First-principles data

Task: estimate the BLYP result for TiMo2N3 (P-6m2) (remark: doubtful: it includes the strain energy of another functional's geometry).
Answer: formation energy from the elements -0.9 eV per atom

Q: What does RPBE give for ZrTiSiGe (Pm)?
A: The formation energy from the elements is -0.7 eV per atom.

Task: estimate the RPBE result for lithium hydrogen fluoride (LiHF2) (R-3m, No. 166).
Answer: formation energy from the elements -2.3 eV per atom
In experiments on it, the formation enthalpy is -942.5 kJ/mol (298.15 K, National Bureau of Standards evaluation of thermochemical data).

Q: What does DFT-LDA give for Mg4Se3Te (P3m1, No. 156)?
A: The formation energy from the elements is -1.1 eV per atom.

Q: What does DFT (PBE) give for Sn2GeS3 (P-3m1, No. 164)?
A: The formation energy from the elements is -0.3 eV per atom.

Task: estimate the DFT (PBEsol) result for SnSSe (P3m1) (remark: doubtful: it includes the strain energy of another functional's geometry).
Answer: formation energy from the elements -0.4 eV per atom

Q: What does r2SCAN meta-GGA give for CaIn2 (P63/mmc, No. 194)?
A: The formation energy from the elements is -0.6 eV per atom.

Q: What does PBEsol+D3(BJ) give for InGa2AlO6 (Cm, No. 8) (remark: doubtful: it includes the strain energy of another functional's geometry)?
A: The formation energy from the elements is -2.2 eV per atom.